Simulation summary

Q: What does PBEsol give for ZrSiO4 in F-43m (remark: doubtful: it includes the strain energy of another functional's geometry)?
A: The formation energy is -3.1 eV per atom.
In experiments on ZrSiO4 (I41/amd), the formation enthalpy is -2024 kJ/mol (298 K, NIST-JANAF thermochemical tables).

Q: What does PBEsol give for ordered Ga$_{0.5}$Al$_{0.5}$N in Cm, no. 8?
A: The volume is 11 Å³ per atom.

Task: estimate the PBE result for Al$_{2}$GaN$_{4}$Y in Cmmm, no. 65.
Answer: volume 11 Å³ per atom

Task: estimate the PBEsol result for ordered Sn$_{0.625}$Ge$_{0.375}$ in Cm, no. 8.
Answer: density of states within about 0.2 eV of the Fermi level 0.085 states/eV per atom

Task: estimate the PBE+U result for BaMnSb$_{2}$ in I4/mmm, no. 139 (under 1.5 GPa).
Answer: largest spin moment on one atom 4.342 μB
When BaMnSb2 (I4/mmm) is measured, the ordered moment is 3.95 μB (for Mn, at 4 K, by neutron diffraction, on a single crystal).

Q: What does PBE give for AgW$_{4}$ in I4/mmm, no. 139?
A: The lowest optical phonon at the zone centre (negative if imaginary) is 89.88 cm⁻¹.

Task: estimate the PW91 result for Br$_{2}$Li$_{4}$Se$_{2}$Sr in P4/mmm, no. 123 (+1.5% strain along the [110] axis, no transverse cell relaxation).
Answer: electron effective mass 0.44 electron masses

Task: estimate the PBEsol result for beta-zinc pyrovanadate in C2/m, no. 12 (under biaxial strain of +3% in the (010) plane).
Answer: longest distance from Zn to its first shell of neighbours 2.368 Å and strain normal to the (010) plane -3.528 %